First-principles data

| crystal | space group | system | functional | result | measured |
|---|---|---|---|---|---|
| (102) intermetallic Fe$_{8}$Pt surface | I4/mmm | - | r²SCAN | γ$_{surf}$ 2.3 J m⁻² | - |
| Lu2V2O7 | P-1 | - | r²SCAN+U | maximum local magnetic moment 1.24 μ_B; magnetic polarization J 0.15 T; energy advantage of parallel spin alignment over the best alternative arrangement 1 meV per magnetic atom | Lu2V2O7 (Fd-3m): ordered moment = 0.95 μB (powder, for V, 5 K, SQUID saturation moment per V); Lu2V2O7 (pyrochlore, Fd-3m): saturation moment per atom = 0.169 μB (4.2 K) |
| Gd$_{3}$As$_{2}$Te | C2/m | - | r²SCAN | mean atomic volume 27 Å3/atom | - |
| Mg2SeS | R-3m | - | HSE06 | calculated bandgap 2.9 eV | - |
| barium magnesium hydride Ba$_{2}$Mg$_{3}$H$_{10}$ | C2/m | - | r²SCAN+rVV10 | modulus of rigidity (G) 29 GPa; Young's modulus E 71 GPa | - |
| PdSeI$_{2}$ | P$\bar{1}$ | - | optB86b-vdW | calculated smallest direct gap 0.51 eV | - |
| SrSeO4 | I41/a | (001) surface | r²SCAN | ionization energy 7.5 eV | - |
| kesterite-type ZnCu$_{2}$SiTe$_{4}$ | - | - | r²SCAN | modulus of rigidity (G) 28 GPa; Young's modulus E 73 GPa | - |
| Cd$_{3}$Se$_{2}$S | Cc | - | derived from G₀W₀@HSE06 | ΔE$_{g}$ (G₀W₀ − HSE06) 0.49 eV | - |
| Ac$_{2}$Ge$_{2}$Te | R$\bar{3}$m | - | r²SCAN+rVV10 | modulus of rigidity (G) 24 GPa; Young's modulus E 63 GPa | - |
| α-RbN$_{3}$ | - | - | r²SCAN | E$_{f}$ -0.2 eV atom⁻¹ | formation enthalpy = -0.29 kJ/mol |
| scheelite-type ReNaO$_{4}$ | - | - | r²SCAN | mean atomic volume 14 Å3/atom | - |
| NH4CoPO4·6H2O | Pmn21 | - | r²SCAN+U+rVV10 | mass per unit volume 1.99 g/cm^3; ΔE vs. competing phases -3 meV per atom | - |
| HAsO$_{3}$ | P$\bar{1}$ | - | r²SCAN+rVV10 | B$_{0}$ 38 GPa | - |
| wurtzite-derived Mg$_{2}$SbN$_{3}$ | - | - | r²SCANh | calculated smallest direct gap 2.71 eV; mass per unit volume 4.39 g/cm^3; ΔE vs. competing phases 6 meV per atom | - |
| Al$_{4}$CdAs$_{4}$S | Cm | - | HSE06 | calculated smallest direct gap 2.59 eV; calculated SOC-corrected band gap 2.33 eV | - |